{"compound": "monoclinic zinc hexathiohypodiphosphate", "space_group": "C2/m", "system": "geometry from r2SCAN plus rVV10 nonlocal correlation", "method": "DD-r²SCANH with spin-orbit coupling", "calculated band gap [eV]": 3.63, "measured": "band gap 3.5 eV"}
{"compound": "pyrochlore LHO", "space_group": "Fd3̄m", "method": "HSE06+D3", "calculated least direct gap [eV]": 5.95}
{"compound": "MnPd", "space_group": "Pm-3m", "method": "PBE0", "formation energy [eV/atom]": -0.74}
{"compound": "fcc palladium", "method": "vdW-DF-cx", "volume [Å³/atom]": 14.7, "measured": "volume 14.71 Å³/atom (diffraction)"}
{"compound": "rock salt magnesium monoxide", "system": "single point on the r2SCAN geometry", "method": "AFQMC", "remark": "in a supercell of 8 atoms, carried to the infinite crystal by the RPA", "volume [Å³/atom]": 9.3, "measured": "volume 9.34 Å³/atom (296 K, diffraction)"}
{"compound": "CrBr3", "space_group": "R-3", "method": "r²SCANh", "spin moment of Cr [μB]": 2.90, "measured": "ordered moment 2.83 μB (rhombohedral BiI3 type, for Cr, polarized neutron diffraction)"}
{"compound": "rock salt lead monotelluride", "method": "vdW-DF3-opt2", "volume [Å³/atom]": 34.4, "measured": "volume 33.90 Å³/atom (diffraction)"}
{"compound": "antifluorite rubidium(I) oxide", "method": "BLYP", "lattice constant a [Å]": 6.990, "measured": "a = 6.74 Å (fluorite, X-ray diffraction)"}